Calculated properties

We ran DFT-r2SCAN on VRuIrGa (space group F-43m) (at 4.5 GPa) and found that its lowest ω_opt(Γ) (< 0 if imaginary) is 199.7 1/cm.
When CaLa₂AlO (space group P4/mmm, tetragonal) is calculated with HSE12s, the mean atomic volume is 24.6 Å3/atom.
We ran PET-OMAD-S (machine-learned potential) on SrHg₂In₂ (space group I4/mmm, tetragonal) and found that its mean atomic volume is 26.5 Å3/atom.
We ran DFT-HSE06 on KNaRbIrH₆ (space group F-43m, cubic) and found that its effective mass of electrons is 0.47 mₑ.
When SrYAl₄ (space group F-43m, cubic) (-0.5% equibiaxial strain in (110)) is calculated with DFT-HSE06 (remark: without LO-TO splitting), the highest-frequency Γ mode without LO–TO splitting is 349 1/cm.
We ran WC on SrPbAlNbO₆ (space group F-43m, cubic) (remark: doubtful: it includes the strain energy of another functional's geometry) and found that its formation energy is -2.66 eV per atom.
We ran DFT-PBEsol on Y₃Sc₂InN₆ (space group P4/mmm, tetragonal) and found that its formation energy is -1.51 eV per atom.
We ran rMS-RPBEl on MgNiIn (space group I4mm, tetragonal) and found that its mean density of states in a window of roughly ±0.2 eV centred on E_F is 0.406 states/eV per atom and its average band velocity magnitude at E_F is 6.309 10⁵ m/s.
When Na₂ZnGeTe₄ (space group I-4, tetragonal) is calculated with DFT-HSE06, the formation energy is -0.59 eV per atom.
When Ca₂Co₂BSi (space group Immm, orthorhombic) is calculated with DFT-HSE06, the computed band-gap energy is 0.00 eV.
We ran DFT-HSE06 on VRuO₄ (space group Cmmm, orthorhombic) (remark: doubtful: a missing or small moment may come from starting with too little spin, or none) and found that its computed band-gap energy is 0.00 eV.
We ran revTPSS on TaSe₂ (space group R-3m, rhombohedral) and found that its mean density of states in a window of roughly ±0.2 eV centred on E_F is 0.544 states/eV per atom and its average band velocity magnitude at E_F is 4.954 10⁵ m/s.
We ran DFT-r2SCAN on Be₂Mg₂Se₃Te (space group R3m, rhombohedral) (under uniaxial strain of +2% in the [1-100] direction) (remark: without LO-TO splitting) and found that its highest-frequency Γ mode without LO–TO splitting is 549 1/cm.
We ran DFT-PBEsol on B3 AlAs ([001]–[110] shear strain: +1.5%) and found that its E(ε) − E(0) is 0.826 meV/atom and its σ_shear is 0.772 GPa.
When gupeiite (Fe₃Si) (under uniaxial strain of -1.2% in the [110] direction) is calculated with r²SCAN+rVV10, the magnetic moment is 1.64 Bohr magnetons per atom. In the lab, unstrained Fe3Si (Fm-3m) shows a saturation moment per atom of 1.2 μB (saturation magnetization).
We ran r²SCAN+D3(BJ)-ATM on Cs₄AuHCl₂ (space group P2/m, monoclinic) and found that its computed band-gap energy is 2.74 eV.
We ran DFT-PBEsol on AuNCO (space group Cmcm, orthorhombic) (remark: without LO-TO splitting) and found that its highest-frequency Γ mode without LO–TO splitting is 2188 1/cm.
We ran MACE-MPA-0 (machine-learned potential) on HfNb₃Zn₄ (space group I4/mmm, tetragonal) and found that its formation energy is -0.10 eV per atom.
We ran HSE12s on BaSr3Hf4O12 (space group P4/mmm) (on the lattice of BaSr3Ti4O12) and found that its computed band-gap energy is 5.76 eV.
When CoB (space group Pnma, orthorhombic) (-1.6% equibiaxial strain in (001)) is calculated with DFT-PBEsol, the lowest ω_opt(Γ) (< 0 if imaginary) is 223.3 1/cm.
We ran DFT-PBEsol on MgHg₃O₄ (space group Cmcm, orthorhombic) and found that its formation energy is -0.82 eV per atom.
We ran HSE12s on Sc₂GaAlN₄ (space group P3m1, trigonal) and found that its computed band-gap energy is 4.08 eV.
We ran DFT-HSE06 on SrGa₄Se₇ (space group C2/c, monoclinic) and found that its computed smallest direct gap is 1.834 eV.
When Lu₂NSeF (space group C2/m, monoclinic) is calculated with HSE12, the computed band-gap energy is 3.15 eV.
We ran DFT-PBEsol on Mg₂Ta₂O₇ (space group Fd-3m, cubic) and found that its formation energy is -2.73 eV per atom.
When argutite (GeO₂) (under uniaxial strain of -2% in the [001] direction) is calculated with QSGW, the computed band-gap energy is 5.55 eV. When unstrained GeO2 (rutile, P42/mnm) is measured, the band gap is 4.68 eV (10 K, optical absorption).
When GaGeIO₆ (space group P312, trigonal) is calculated with DFT (LDA), the hole conductivity effective mass (directional harmonic mean) is 0.528 mₑ.
When BeZn4S4Te (space group R3m) is calculated with GW (G₀W₀@r²SCAN), the computed band-gap energy is 1.64 eV.
When Ag₂Se (space group P2₁2₁2₁, orthorhombic) is calculated with PET-OMAD-S (machine-learned potential), the K_0 is 75 GPa.
When zincblende BeTe (under uniaxial strain of -0.75% in the [001] direction) is calculated with TM, the mean atomic volume is 21.9 Å3/atom.
We ran HISS+SOC on LiAu₂Sn (space group Fm-3m, cubic) (remark: doubtful) and found that its average band velocity magnitude at E_F is 14.12 10⁵ m/s.
When Si₂CN₄ (space group Aea2, orthorhombic) (+1% equibiaxial strain in (001)) is calculated with HSE06+BSE, the binding energy E_b of the lowest-energy direct exciton is 1.441 eV and the n at 589 nm including e–h interaction is 1.881.